Calculated properties

Ba3 O9 Pb1 Ti2 (Amm2) (at 8 GPa) was studied in PBE, where its V/N equals 13.4 A^3/atom.
Within PBE, Hf1 La2 Ni1 O6 (P4/mmm) is found to have a D(E) averaged from about 0.2 eV below to about 0.2 eV above EF of 0.193 states/eV per atom, a largest atomic spin magnetic moment of 0.000 Bohr magnetons and a spin polarization near the Fermi level of 17.80 %.
Within TPSS, ordered Si0.5Sn0.5 (P63mc) (-0.5% biaxial strain in the (0001) plane) (remark: without LO-TO splitting) is found to have a top zone-centre optical mode of 344 1/cm.
ordered Mg0.4Zn0.6Se0.2Te0.8 (Imm2) was studied in LDA, where its effective mass of electrons equals 0.12 m₀.
Al2 Cd1 O6 Zn2 (R3m) was studied in SevenNet-0 (machine-learned potential), where its E_form equals -1.99 eV/atom.
Within PBEsol, Sr2HfTiO6 (P4/mmm) (+0.5% uniaxial strain along [110]) is found to have a ΔE vs. the undeformed cell of 0.278 meV/atom and a uniaxial stress σ (positive in tension) of 1.585 GPa.
Within PET-MAD-S 1.6 (machine-learned potential), ordered GeSe0.5Te0.5 (P4/mmm) is found to have an isotropic shear modulus μ (Hill approximation) of 37.30 GPa, a VRH Young's modulus of 91.50 GPa, a second-order elastic constant C11 of 102.7 GPa, a second-order elastic constant C12 of 55.29 GPa, a second-order elastic constant C13 of 9.19 GPa and a second-order elastic constant C33 of 149.2 GPa.
Within optB88-vdW, LuGaN2 (R-3m) is found to have an E_form of -1.06 eV/atom.
Within PBEsol, delafossite AgAlO2 (R-3m) (-3.6% uniaxial strain along [0001], other dimensions held) is found to have an average nearest-neighbour interatomic distance of 1.930 Å, a shortest bond length from Al to its first coordination sphere of 1.900 Å and a first-shell Al bond distance (max.) of 1.900 Å.
Within LDA, Cd2 Pb1 Se1 Te2 (Imm2) is found to have an E_form of -0.25 eV/atom.
Within PBEsol, Ti2SiGe (C2/m) (-3.6% biaxial strain in the (001) plane) is found to have a first-shell Si bond distance (max.) of 3.173 Å and a lattice strain perpendicular to the (001) planes of 4.906 %.
Ag1 F1 Lu1 P1 (R3m) was studied in PBE+D3(BJ), where its lattice parameter a equals 4.104 Å, its c lattice constant equals 13.47 Å, its ρ_calc equals 8.436 g/cm^3, its average nearest-neighbour interatomic distance equals 2.432 Å, its shortest bond length from F to its first coordination sphere equals 2.419 Å and its first-shell F bond distance (max.) equals 2.419 Å.
Co2 Ni1 P2 Rh1 (P-62m) was studied in PBE (remark: doubtful), where its D(E) averaged from about 0.4 eV below to about 0.4 eV above EF equals 0.797 states/eV per atom and its spin polarization near the Fermi level equals -43.99 %.
rock-salt ZnO (Fm-3m) (+3% biaxial strain in the (001) plane) was studied in PBE, where its V/N equals 10.5 A^3/atom. Experiment gives unstrained ZnO (P63mc) a volume of 11.90 Å³/atom (293 K, diffraction).
Within LDA, ordered In0.5Ga0.5P0.75As0.25 (Pmm2) (+2% uniaxial strain along [100], other dimensions held) is found to have a hole conductivity effective mass (directional harmonic mean) of 0.094 m₀, a ΔE vs. the undeformed cell of 3.766 meV/atom and a uniaxial stress σ (positive in tension) of 2.594 GPa.
Within SevenNet-0 (machine-learned potential), cubic Ca3NAs is found to have a minimum optical phonon frequency ω_min at the Γ point (imaginary modes negative) of 78.92 1/cm.
YSc4AlN6 (P4mm) was studied in MACE-MPA-0 (machine-learned potential), where its V/N equals 11.8 A^3/atom.
Al2 As1 Ga2 N2 P1 (P2) (+1% biaxial strain in the (001) plane) was studied in r2SCAN (remark: doubtful), where its D(E) averaged from about 0.2 eV below to about 0.2 eV above EF equals 0.063 states/eV per atom.
Within PBE+D3(BJ), ordered Cd0.5Zn0.5Cl2 (C2/m) (+1.2% biaxial strain in the (100) plane) is found to have a calculated direct gap Eg,dir of 3.713 eV.
C7Sn (P3m1) was studied in GFN1-xTB (tight binding) (remark: doubtful: the cell is unstable against strain in DFT), where its isotropic shear modulus μ (Hill approximation) equals 162.2 GPa, its VRH Young's modulus equals 422.3 GPa, its second-order elastic constant C11 equals 848.9 GPa, its second-order elastic constant C12 equals 219.3 GPa, its second-order elastic constant C13 equals 88.11 GPa and its second-order elastic constant C33 equals 733.6 GPa.
L10 NiZn (P4/mmm) (+3% biaxial strain in the (001) plane) was studied in PET-MAD-S 1.6 (machine-learned potential), where its minimum optical phonon frequency ω_min at the Γ point (imaginary modes negative) equals 238.1 1/cm.
Cu6 Fe1 Ge1 S8 (F-43m) (at 20 GPa) was studied in SCAN (remark: doubtful), where its largest atomic spin magnetic moment equals 2.398 Bohr magnetons.
Se2 W1 (P63/mmc) (on the lattice of WS2) was studied in GLLB-SC, where its calculated direct gap Eg,dir equals 1.518 eV. When unstrained Se2 W1 (P63/mmc) is measured, the smallest direct gap is 1.62 eV (spectroscopic ellipsometry).
Ga2 S2 Te1 (I41md) (+2.4% biaxial strain in the (001) plane) was studied in PBEsol, where its effective mass of electrons equals 0.42 m₀.